Calculated properties

Compound & Space group & System & Theory & Remark & Result & experiment \\
\hline
orthorhombic Nd$_3$Ni$_4$Ge$_2$Si$_2$ & Immm & - & DFT-PBE & - & formation energy -0.6 eV per atom & - \\
cubic ordered Sn$_{0.5}$Si$_{0.5}$O$_2$ & F-43m & - & MACE-MPA-0 (machine-learned potential) & - & frequency of the lowest Γ-point optical mode (negative values denote imaginary frequencies) -131.8 cm^-1 & - \\
MgCdGa4O8 & F-43m & +2% uniaxial strain along [110], other dimensions held & DFT-PBEsol & - & avg. NN distance r$_{NN}$ 2.017 Å; shortest Cd nearest-neighbour distance 2.119 Å; largest Cd–ligand distance in the first coordination shell 2.121 Å & - \\
half-Heusler lanthanum platinum bismuthide & F-43m & - & DFT-PBE & without LO-TO splitting & maximum zone-center phonon frequency (no LO-TO splitting) 129 cm^-1 & - \\
tetragonal ordered Zr$_{0.5}$Ti$_{0.5}$O$_2$ & P-4m2 & - & DFT-PBE & doubtful & electron effective mass m* 1.11 m0 & - \\
tetragonal calcium copper oxychloride (Ca$_2$CuO$_2$Cl$_2$) & I4/mmm & - & rev-vdW-DF2 & - & formation energy -2.3 eV per atom & - \\
ZrNbMo2N4 & P2/m & +1.5% biaxial strain in the (001) plane & DFT-PBEsol & - & largest N–ligand distance in the first coordination shell 2.272 Å; ε$_⊥$ (normal to the (001) plane) -0.707 % & - \\
orthorhombic FeNiB$_2$ & Amm2 & -2% uniaxial strain along [010] & MACE-MPA-0 (machine-learned potential) & - & E$_{strain}$ 2.014 meV/atom; uniaxial tensile stress (negative in compression) -4.182 GPa & - \\
monoclinic ordered In$_{0.75}$Al$_{0.25}$Sb$_{0.5}$As$_{0.5}$ & C2 & - & DFT-PBEsol & - & frequency of the lowest Γ-point optical mode (negative values denote imaginary frequencies) 46.24 cm^-1 & - \\
monoclinic TiMoSi$_2$ & P2$_1$/m & - & MACE-MPA-0 (machine-learned potential) & doubtful: it relaxed to a cell whose proportions differ from the given one's by over 8% & volume 14 A^3/atom & - \\
cubic copper (Cu) & Fm-3m & - & DFT-PBE & - & electronic density of states near the Fermi level (within about 0.2 eV) 0.305 states/eV per atom; mean Fermi speed 10.87 10⁵ m/s; Hill shear modulus 50.34 GPa; modulus of elasticity (Hill average) 134.9 GPa; elastic tensor component C$_{11}$ 175.4 GPa; elastic tensor component C$_{12}$ 123.5 GPa & shear modulus = 48 GPa (fcc), Young's modulus = 125 GPa (annealed), C11 = 171 GPa (single crystal, 298 K), C12 = 124.9 GPa (single crystal, extrapolated to 0 K) \\
hexagonal InPbSi & P6$_3$/mmc & at 0.5 GPa & DFT-r2SCAN & - & cell parameter a 5.167 Å; c-axis length 6.331 Å; theoretical density 7.941 g/cc; avg. NN distance r$_{NN}$ 3.044 Å; shortest Pb nearest-neighbour distance 2.983 Å; largest Pb–ligand distance in the first coordination shell 3.377 Å & - \\
Pb2ZrTiO6 & Pmm2 & started as Pm & DFT-r2SCAN & - & total energy with respect to the Pmm2 structure 0.00 meV/atom & - \\
O$_6$RuSnSr$_2$ & I4/m & uniaxial strain ε = -0.75% along [110] & DFT-PBE & not the ground state & c-axis length 8.214 Å; theoretical density 6.201 g/cc; avg. NN distance r$_{NN}$ 2.130 Å; shortest Ru nearest-neighbour distance 1.991 Å; largest Ru–ligand distance in the first coordination shell 2.038 Å; average lateral strain 0.186 % & - \\
hexagonal LaIr$_3$GeSi & P6/mmm & -3% biaxial strain in the (0001) plane & PET-OMat-S (machine-learned potential) & - & volume 17 A^3/atom & - \\
trigonal ScAl$_2$N$_3$ & P3m1 & +1% biaxial strain in the (0001) plane & DFT-PBEsol & - & frequency of the lowest Γ-point optical mode (negative values denote imaginary frequencies) 123.8 cm^-1; mean high-frequency relative permittivity 5.649 & - \\
cubic gold (Au) & Fm-3m & - & DFT-PBE & - & bulk modulus B 139 GPa & bulk modulus = 165 GPa \\
monoclinic ordered Na$_{0.5}$Li$_{0.5}$Ge & C2/c & - & DFT-PBE & - & volume 27 A^3/atom & - \\
cubic CdPt$_7$ & Fm-3m & - & PET-OMat-S (machine-learned potential) & - & frequency of the lowest Γ-point optical mode (negative values denote imaginary frequencies) 78.89 cm^-1 & - \\
beta-NiZn & Pm-3m & - & MACE-MPA-0 (machine-learned potential) & - & volume 12 A^3/atom & volume = 12.30 Å³/atom (diffraction) \\
BaSrHf2O6 & P4/mmm & - & DFT-PBEsol & - & theoretical energy band gap 3.6 eV & - \\
tetragonal ordered Sn$_{0.5}$Ge$_{0.5}$S$_2$ & I-4 & - & DFT (LDA) & doubtful: it relaxed to a cell whose proportions differ from the given one's by over 8% & formation energy -0.4 eV per atom & - \\
polar orthorhombic hafnia & Pca2$_1$ & at 8 GPa & DFT-PBE & - & theoretical density 10.60 g/cc; avg. NN distance r$_{NN}$ 2.058 Å; shortest Hf–X distance (X any atom) 2.029 Å & HfO2 (phase not stated) at ambient pressure: density = 10 g/cm³ \\
defect chalcopyrite zinc aluminum selenide & - & -3% uniaxial strain along [001] & DFT (LDA) & without LO-TO splitting & maximum zone-center phonon frequency (no LO-TO splitting) 378 cm^-1 & - \\